monoclinic ScInSe₃ in P2/m, No. 10; MN12-SX; calculated lowest direct bandgap 0.573 eV
triclinic MnBiAsO₅ in P1̄, No. 2; HSE06; enthalpy of formation -1.55 eV atom⁻¹
tetragonal Ca₂CuO₂Cl₂ in I4/mmm, No. 139; r2SCAN; cell parameter a 3.850 Å; lattice constant c 15.20 Å; mass density 3.635 g/cm^3; ⟨d_NN⟩ 2.323 Å; vs experiment: a = 3.867, c = 15.041 Å (tetragonal K2NiF4-type, 300 K, diffraction)
hexagonal CsAcS₂ in P6₃/mmc, No. 194; HSE06; calculated lowest direct bandgap 3.788 eV; G_VRH 18.85 GPa; VRH-averaged elastic modulus E 47.96 GPa; C11 67.95 GPa; C12 24.64 GPa; C13 19.24 GPa
Pt7In in Fm-3m; MACE-MPA-0 (machine-learned potential); G_VRH 53.20 GPa; VRH-averaged elastic modulus E 147.8 GPa; C11 269.0 GPa; C12 199.4 GPa; C44 70.77 GPa; ν (Hill average) 0.389
rhombohedral NiCo₂TiO₆ in R3, No. 146; PBEsol; C44 111.5 GPa; ν (Hill average) 0.332; longitudinal sound speed in the polycrystalline material 7.917 km/s; transverse sound velocity v_t of the polycrystalline aggregate 3.971 km/s; Debye temperature from elastic wave velocities 637.5 K
rhombohedral La₂GeCl₂ in R3̄m, No. 166, +2.4% (0001) biaxial strain; rev-vdW-DF2; m_e* 0.43 m_e
monoclinic La₂Co₂PbGe₃Si₂ in Cm, No. 8; r2SCAN; mass density 7.580 g/cm^3; ⟨d_NN⟩ 2.471 Å; cell parameter a 11.70 Å; b lattice parameter 12.44 Å; lattice constant c 6.235 Å; conventional unit-cell parameter β 122.2 degrees
tetragonal CoAu₄Mg₃ in I4/mmm, No. 139; PBEsol; calculated energy gap 0.00 eV
tetragonal CrSO₆ in P4/mmm, No. 123; CHGNet 0.3.0 (machine-learned potential); G_VRH 59.14 GPa; VRH-averaged elastic modulus E 149.6 GPa; C11 347.3 GPa; C12 -2.69 GPa; C13 -18.54 GPa; C33 339.5 GPa
tetragonal ordered Hf₀.₅Zr₀.₅O₂ in P4̄m2, No. 115; HSE06@PBE; calculated energy gap 6.29 eV
rhombohedral CaBi₂ZrO₆ in R3, No. 146; r2SCAN; onset of the high-absorption region (α ≥ 10/μm) 3.762 eV; optical reflectivity at a wavelength of 589 nm 17.17 %; real part of the complex refractive index at 589 nm 2.415; 589 nm extinction coefficient 0.000; real part of the complex refractive index at 193 nm 2.205; 193 nm extinction coefficient 1.736